Computed values

When ZrTe (P-6m2) is measured, the volume is 23.68 Å³/atom (diffraction). DFT-PBEsol predicts that ZrTe (P-6m2) has a mean atomic volume of 23.3 Å³ per atom.

DFT (LDA) gives Ti2P (Pnma) (remark: doubtful: it includes the strain energy of another functional's geometry) a formation energy from the elements of -1.19 eV per atom.

DFT (LDA) gives Eu2H3Cl (P-3m1) (+0.8% biaxial strain in the (0001) plane) a net magnetic moment μ of 2.33 Bohr magnetons per atom.

mBEEF gives Ni2CuPb (Pmmn) a mean atomic volume of 13.6 Å³ per atom.

hybrid DFT (HSE06) gives In2Ga2Al3Sb7 (R3m) a calculated direct band gap of 0.569 eV.

DFT (r2SCAN) gives Y2MnPt4As3 (P-4m2) (remark: doubtful: it includes the strain energy of another functional's geometry) a formation energy from the elements of -0.91 eV per atom.

DFT (r2SCAN) gives Eu2Zn7Al (P-4m2) a largest on-site spin moment of 6.838 Bohr magnetons.

SevenNet-l3i5+D3(BJ) (machine-learned potential) gives C3H20N4Se10 (Fmm2) (remark: doubtful: it relaxed to a cell whose proportions differ from the given one's by over 8%) a formation energy from the elements of -0.08 eV per atom.

hybrid DFT (HSE06) gives NaCu2LaP2 (P-3m1) a calculated band gap of 0.00 eV.

MACE-MPA-0 (machine-learned potential) gives Cs2InH5 (P4/mmm) (+1% uniaxial strain along [110]) a mean atomic volume of 22.4 Å³ per atom.

DFT (r2SCAN) gives Ti2NbWC3 (Cm) (-1.2% biaxial strain in the (001) plane) a cell parameter a of 9.998 Å, a unit cell dimension b of 3.048 Å, a lattice parameter c of 5.356 Å, a density of 8.451 g/cm³, an average nearest-neighbor distance of 2.109 Å and a minimum first-shell distance around C of 2.091 Å.

MEAM (force field) gives MnFe3 (Pmma) (+4.5% uniaxial strain along [100]) an E(ε) − E(0) of 14.60 meV per atom and a longitudinal stress in uniaxial tension (+) or compression (−) of 8.654 GPa.

hybrid DFT (HSE06) gives Cd2Hg2STe3 (P3m1) (-1% biaxial strain in the (0001) plane) a calculated band gap of 0.19 eV.

DFT-PBEsol gives Co4CuNiAl2 (Cmmm) a formation energy from the elements of -0.19 eV per atom.

N12 predicts that Gd2CoAl4Ge2 (I4/mmm) has a mean density of states in a window of roughly ±0.2 eV centred on EF of 0.646 states/eV per atom, a spin polarization P close to the Fermi level of -56.65 % and a largest on-site spin moment of 6.668 Bohr magnetons.

AM05 predicts that Cs2Te3 (Cmc21) (+2% uniaxial strain along [100], other dimensions held) has a calculated band gap of 0.50 eV.